Calculations on ordered AlAs0.5P0.5 (#156) with PBEsol (remark: without LO-TO splitting) yield an ω_max(Γ) of 412 cm-1.
Calculations on B1 ScAs with r²SCAN (remark: without LO-TO splitting) yield an ω_max(Γ) of 235 cm-1.
Calculations on hcp Y with PBE (remark: without LO-TO splitting) yield an ω_max(Γ) of 152 cm-1.
With PBEsol, we obtain for rock-salt LaSe (Fm-3m) (+1.5% biaxial strain in the (001) plane) (remark: without LO-TO splitting) an ω_max(Γ) of 190 cm-1.
Experiment gives BiAgCs2Br6 (Fm-3m) a highest zone-centre phonon of 177.3 cm⁻¹ (single crystal, multi-wavelength Raman spectroscopy). With PBEsol, we obtain for cubic BiAgCs2Br6 (remark: without LO-TO splitting) an ω_max(Γ) of 175 cm-1.
When ZnO (P63mc) is measured, the highest zone-centre phonon is 552 cm⁻¹ (the silent B1 mode, at 10 K, by inelastic neutron scattering, on a single crystal). Calculations on rock-salt ZnO with PBEsol (remark: without LO-TO splitting) yield an ω_max(Γ) of 236 cm-1.
With PBEsol, we obtain for BiNiSe (#198) (remark: without LO-TO splitting) an ω_max(Γ) of 207 cm-1.
With PBE, we obtain for antifluorite K2O (remark: without LO-TO splitting) an ω_max(Γ) of 193 cm-1.
Experiment gives CoLiO2 (R-3m) a highest zone-centre phonon of 595 cm⁻¹ (rhombohedral layered, Raman spectroscopy). With PBEsol, we obtain for HT-CoLiO2 (remark: without LO-TO splitting) an ω_max(Γ) of 586 cm-1.
Calculations on Al3Ti (#123) with PBEsol (remark: without LO-TO splitting) yield an ω_max(Γ) of 289 cm-1.
Calculations on O3-RhNaO2 with PBEsol (remark: without LO-TO splitting) yield an ω_max(Γ) of 517 cm-1.
Calculations on ordered Ga0.5Al0.5N (#160) with PBEsol (remark: without LO-TO splitting) yield an ω_max(Γ) of 707 cm-1.